compound; space group; functional; E_form [eV atom⁻¹]; lab value
La4O4Te3Br4; P2; r2SCAN+rVV10; -2.61; -
CsAgCd2Te3; Ama2; r2SCAN+rVV10; -0.59; -
triclinic Pb3WO6; P1, #1; DFT-r2SCAN; -1.69; -
Ag2Te; P-3m1; DFT-PBE; 0.05; Ag2Te (P21/c): formation enthalpy -37.3 kJ/mol
YZrN2; R-3m; DFT-r2SCAN; -1.97; -
orthorhombic KTiF5; I2_12_12_1, #24; DFT-PBEsol; -3.33; -
Co3MnN4; I-42m; DFT-r2SCAN; -0.05; -
orthorhombic Nb5AuBeSi; Fmmm, #69; DFT-r2SCAN; -0.32; -
hexagonal MnCo4Ni; P-6, #174; DFT-r2SCAN; 0.07; -
Li2TiO3; Cmc21; DFT-HSE06; -2.70; Li2TiO3 (C2/c): formation enthalpy -1671 kJ/mol (298.15 K, National Bureau of Standards selected value)
hexagonal RbGd2AsS2; P6_3/mmc, #194; DFT-PBE; -1.71; -
natrite (Na2CO3); -; DFT-r2SCAN; -1.88; formation enthalpy -1.954 eV/atom (298 K)
rhombohedral BiGaO3; R3c, #161; r2SCANh; -1.64; -
PaUO5; Pmma; DFT-r2SCAN; -3.67; -
Mn9Be5Si13; I4mm; DFT-r2SCAN; -0.27; -
tetragonal GeSi2O6; I-42d, #122; DFT-r2SCAN; -2.57; -